NbBeB (P-6m2) was studied in PBE, where its formation energy from the elements equals -0.67 eV/atom.

Within r2SCAN, Th2RuRhGe2 (Imm2) is found to have a formation energy from the elements of -0.83 eV/atom.

Nd4O4Se3 (Amm2) was studied in r²SCAN+rVV10, where its formation energy from the elements equals -3.06 eV/atom.

Within r2SCAN, ThNi2Si (R-3m) is found to have a formation energy from the elements of -0.71 eV/atom.

Rb2NiP2 (Cmcm) was studied in r²SCAN+rVV10, where its formation energy from the elements equals -0.56 eV/atom.

Within r²SCAN+rVV10, Hf$_3$N$_3$SeCl (No. 166) is found to have a formation energy from the elements of -2.03 eV/atom.

Within r2SCAN, lithium magnesium silver carbide (LiMg$_2$AgC$_6$) (No. 2) is found to have a formation energy from the elements of 0.37 eV/atom.

CsCaAcTe3 (Cmcm) was studied in r2SCAN, where its formation energy from the elements equals -1.69 eV/atom.

Within r²SCAN+U+rVV10, inverse spinel manganese cobaltite (No. 74) is found to have a formation energy from the elements of -1.53 eV/atom.

VBO$_3$ (vanadium borate) (No. 15) was studied in PBE, where its formation energy from the elements equals -2.24 eV/atom.

BaPoO$_3$ (No. 167) was studied in r2SCAN, where its formation energy from the elements equals -1.95 eV/atom.

Within r²SCAN+rVV10, Ca$_2$Bi$_2$TeCl$_5$ (No. 164) is found to have a formation energy from the elements of -1.86 eV/atom.

Within PBE, Sm$_3$O$_3$I$_2$Cl (No. 67) is found to have a formation energy from the elements of -2.81 eV/atom.

Li$_2$CrO$_4$ (lithium chromate) (No. 70) was studied in PBE, where its formation energy from the elements equals -2.05 eV/atom. Experimentally, Li2CrO4 (R-3) has a formation enthalpy of -1389 kJ/mol (298.15 K, National Bureau of Standards evaluation of thermochemical measurements).

Within r²SCAN+rVV10, thallium bismuth mercury sulfide (TlBiHg$_2$S$_4$) (No. 13) is found to have a formation energy from the elements of -0.32 eV/atom.

Within r2SCAN, potassium yttrium copper sulfide (KY$_2$CuS$_4$) (No. 63) is found to have a formation energy from the elements of -1.93 eV/atom.